Calculations on orthorhombic SiS2 in Ibam with PET-OMat-S+D3(BJ) (machine-learned potential) yield a volume per atom of 24 A^3/atom. In the lab, SiS2 (Ibam) shows a volume of 24.65 Å³/atom (diffraction).
Calculations on Ag1 Au1 in P4/nmm (m/n superlattice, m = 2, n = 2) with GGA-PBEsol yield a volume per atom of 17 A^3/atom.
With PBE+D3(BJ), we obtain for Mo1 S1 Se3 W1 in P3m1 (m/n superlattice, m = 1, n = 1) a volume per atom of 19 A^3/atom.
Calculations on Al4 Cu1 Ni1 Rh1 Ru1 in Pm (m/n superlattice, m = 2, n = 2) with r²SCAN yield a volume per atom of 13 A^3/atom.
With PBE+D3(BJ), we obtain for S1 Se1 Te2 V1 W1 in P3m1 (m/n superlattice, m = 2, n = 2) a volume per atom of 21 A^3/atom.
With GGA-PBEsol, we obtain for Ni1 Ta2 in Fm-3m a volume per atom of 17 A^3/atom. Measurements on Ni1 Ta2 (I4/mcm) find a volume of 15.55 Å³/atom (diffraction).
Calculations on Y2Ir2MgAl in Pmma (2 + 2 superlattice) with GGA-PBE yield a volume per atom of 19 A^3/atom.
With r²SCAN, we obtain for Bi1 La4 O4 Sb1 in P4/nmm (m/n superlattice, m = 2, n = 2) a volume per atom of 23 A^3/atom.